compound	symmetry	system	method	calculated band gap [eV]	experiment
Sr3PdSn3Bi2	P-62m	(10-10) surface, 21.2 Å film	HSE06	0.00	-
LaAuO(101) slab	#129	3.5 Å thick	PBEsol	1.22	-
YScInAl	F-43m	-	rev-vdW-DF2	0.00	-
Nb2WCrC2(110) slab	#99	4.4 Å thick	r2SCAN	0.00	-
CuO2Br(11-20) slab	#166	9.4 Å thick	HISS	0.00	-
YCu4P2	P42/mnm	(001) surface, 5.6 Å film	optB86b-vdW	0.00	-
HfTi3Pd2(110) slab	#99	6.6 Å thick	HSE06	0.00	-
Gd2OS2	#14	-	HSE06	3.19	-
Sc2Cu2Sn(101) slab	#127	9.3 Å thick	HSE12s	0.00	-
Zr2PdAl	P4/mmm	(110) surface, 6.4 Å film	HSE06	0.00	-
BaVNiAs2	I-4m2	(100) surface, 7.9 Å film	r2SCAN	0.00	-
Mn3Fe4(110) slab	#12	3.8 Å thick	HSE06	0.00	-
Ag2GeS2Se	#36	-	PBEsol	0.29	-
In5N2P2Sb(100) slab	#119	7.8 Å thick	r2SCAN	0.00	-
In2O3	#12	-	r2SCAN	1.51	In2O3 (Ia-3): band gap 2.72 eV (single crystal, indirect, optical absorption)
Hf2Zr2S5Te3	Pm	-	LDA	0.00	-
MgAg2SiS4(100) slab	#121	11.0 Å thick	HSE06	2.61	-
Mg3Y3IrZn2(10-10) slab	#189	18.5 Å thick	r2SCAN	0.00	-
CdZn2S2Te	P3m1	(11-20) surface, 6.1 Å film	HSE06	2.61	-
TiNbMo(11-20) slab	#156	8.9 Å thick	HSE03+SOC	0.00	-
V5Ru2(001) slab	#12	13.1 Å thick	HISS	0.00	-
CoNi2Ga3	P4/mmm	-	PBEsol	0.00	-
BaAuIn2Ge(100) slab	#107	9.3 Å thick	HSE06	0.00	-
Ca3ZnAl3Ge2(10-10) slab	#189	18.1 Å thick	HSE06	0.00	-
ScSCl	#59	2D sheet, 2-layer stack	r2SCAN+D3(BJ)	2.42	-
Fr2Pd3Te4(110) slab	#69	11.9 Å thick	HSE06	0.39	-
Hg4N2ICl	#194	-	HSE06	2.03	-
ZrSeS	#74	-	LDA (VWN)	0.00	ZrSeS (alloy, P-3m1): band gap 1.32 eV (optical absorption)
CaIrO3	Pnma	-	r2SCAN-L	0.00	CaIrO3 (post-perovskite, Cmcm): band gap 0.34 eV (resistivity)
BaMgIn2Ga2	P-3m1	-	HSE06	0.00	-
MgAg2Cu	#225	-	HSE06	0.00	-
SrLa3Mg2	#123	-	mBEEF	0.00	-